At the GGA-PBE level, tetragonal Ru2PbSrO6 (space group I-42m) (+2.4% biaxial (100) strain at constant perpendicular cell length) (remark: doubtful) shows an E_strained − E_unstrained of 15.05 meV per atom.
At the GGA-PBEsol level, tetragonal Fe2CsSiAs (space group I4mm) (biaxial ε_∥ = +1%, (001) plane) shows a (001) out-of-plane strain of -1.135 %.
At the GGA-PBEsol level, Fe7Co4Ni3 (space group P4mm) (+0.75% shear strain between [110] and [001]) shows a mean nearest-neighbor separation of 2.414 Å, a shortest Ni–neighbor distance in the first coordination shell of 2.399 Å and a distance from nickel to the furthest atom in its first coordination sphere of 2.862 Å.
At the AM05 level, PbCdSe2 (space group R3m) shows a calculated band gap E_g of 1.01 eV.
At the MACE-MPA-0+D3(BJ) (machine-learned potential) level, orthorhombic Zr2HfSiO8 (space group C222) shows a softest optical mode frequency at q = 0 (negative if unstable) of 68.02 cm⁻¹.
According to LDA, rhombohedral Zr3SiO8 (space group R-3m) has an enthalpy of formation of -3.50 eV/atom.
According to rev-vdW-DF2, Fe2Pt3 (space group R-3m) (spins alternating (11-20) planes) has a volume of 14.0 Å³ per atom.
According to GGA-PBEsol, monoclinic FeLiAs2O7 (space group C2) (using the LiAlAs2O7 cell parameters) has a net magnetic moment μ of 0.45 Bohr magnetons per atom.
According to PET-MAD-S 1.6 (machine-learned potential), tetragonal MgKSb (space group P4/nmm) has a volume of 31.7 Å³ per atom. As measured, it has a volume of 31.65 Å³/atom (diffraction).
According to MACE-MPA-0 (machine-learned potential), rhombohedral InGa4N5 (space group R-3m) has a softest optical mode frequency at q = 0 (negative if unstable) of 64.90 cm⁻¹.
According to r²SCAN, monoclinic ZrHf3O8 (space group P2/m) (remark: doubtful) has an electron effective mass m* of 0.98 m₀.
According to r²SCAN, Ag3Sb (space group Pmm2) (+1.5% biaxial strain in the (001) plane) has a volume of 19.9 Å³ per atom. Experimentally, unstrained Ag3Sb (Pmm2) has a volume of 18.93 Å³/atom (diffraction).
According to optB88-vdW, SiSn (space group F-43m) has an electron effective mass m* of 0.02 m₀.
According to GGA-PBEsol, hexagonal Ni4FeNd (space group P-6m2) (uniaxial strain ∥ [0001]: -2.4%) has a strain averaged over the two transverse directions of 1.047 %.
At the PET-OMat-S (machine-learned potential) level, tetragonal Ni6GeSi (space group P4/mmm) (biaxial ε_∥ = -3.6%, (001) plane) shows a volume of 10.6 Å³ per atom.
At the LDA level, monoclinic Al3GaB2As6 (space group Cm) (-1.5% biaxial (001) strain at constant perpendicular cell length) shows a calculated band gap E_g of 0.33 eV.
At the GGA-PBEsol level, monoclinic PbIn2HgMg2 (space group Pm) shows an enthalpy of formation of -0.09 eV/atom.
According to PBE+D3(BJ), trigonal Zr2VS3Se3 (space group P3m1) has a net magnetic moment μ of 0.11 Bohr magnetons per atom.
At the PET-MAD-S 1.6+D3(BJ) (machine-learned potential) level, monoclinic YTaO4 (yttrium tantalate) (space group P21) (shear strain of +2.25% between the [001] and [010] directions) shows an E_strained − E_unstrained of 1.375 meV per atom and a tangential stress of 1.717 GPa.
At the GGA-PBEsol level, tetragonal Hf2SrBaO6 (space group P4/mmm) (-1.5% biaxial (001) strain at constant perpendicular cell length) shows a mean in-plane stress σ_∥ (positive = tensile) of -7.174 GPa.
At the GGA-PBE level, Mg3Ga2N4 (space group C2/c) shows a volumetric mass density of 4.227 g/cc, a mean nearest-neighbor separation of 2.026 Å, a unit cell dimension a of 10.37 Å, a lattice parameter b of 7.209 Å, a lattice parameter c of 5.640 Å and a lattice angle β of the conventional cell of 91.11 °.
At the GGA-PBEsol level, hexagonal GaCN2 (space group P63/mmc) shows a volume of 10.8 Å³ per atom.
According to GGA-PBEsol, tetragonal NbVO4 (space group P-4m2) has a net magnetic moment μ of 0.33 Bohr magnetons per atom.
At the GGA-PBE level, orthorhombic Sn2CuAg (space group Pnnm) shows a volume of 21.5 Å³ per atom.
According to PET-OMat-S (machine-learned potential), L10 PdPt (space group P4/mmm) has a softest optical mode frequency at q = 0 (negative if unstable) of 137.9 cm⁻¹.
According to r²SCAN, HfNb2CN2 (space group P3m1) (+1% biaxial strain in the (11-20) plane) has a unit cell dimension a of 3.185 Å, a lattice parameter c of 7.821 Å, a volumetric mass density of 9.861 g/cc, a mean nearest-neighbor separation of 2.226 Å, a shortest N–neighbor distance in the first coordination shell of 2.201 Å and a distance from nitrogen to the furthest atom in its first coordination sphere of 2.284 Å.
According to GGA-PBE, tetragonal Hg2SeTe (space group P-4m2) (using the Cd2SeTe cell parameters) has a mean nearest-neighbor separation of 2.750 Å and an average distance from the Hg site to its 4 nearest neighbors of 2.778 Å.
At the PBE+D3 level, antifluorite magnesium stannide (space group Fm-3m) shows a polycrystalline P-wave velocity of 4.537 km/s, a polycrystalline shear wave velocity of 2.578 km/s and a Debye temperature derived from elastic moduli of 290.2 K. In the lab, Mg2Sn (Fm-3m) shows a Debye temperature of 240 K.
According to GGA-PBE, LiAuO (space group Fddd) (-0.75% uniaxial strain along [100]) has an E_strained − E_unstrained of 0.185 meV per atom and a uniaxial stress (+ tensile, − compressive) of -0.584 GPa.
According to PET-OMat-S (machine-learned potential), ilmenite NaSbO3 (space group R-3) (-1% biaxial strain in the (0001) plane) has a volume of 13.4 Å³ per atom. In the lab, unstrained NaSbO3 (R-3) shows a volume of 12.92 Å³/atom (diffraction).
According to GGA-PBEsol, AlBAs2 (space group I212121) (-3% uniaxial strain along [001]) has an electron effective mass m* of 0.35 m₀.
According to GGA-PBEsol, trigonal AlGaN2 (space group P3m1) (biaxial ε_∥ = +2%, (0001) plane) has a softest optical mode frequency at q = 0 (negative if unstable) of 186.6 cm⁻¹, a direction-averaged optical dielectric constant of 5.231, an orientationally averaged refractive index in the long-wavelength limit of 2.287 and a double refraction (n_e − n_o) of 0.017. Experimentally, Al0.5Ga0.5N (alloy, P63mc) has an electronic permittivity of 4.4 (film, in the basal plane, infrared ellipsometry).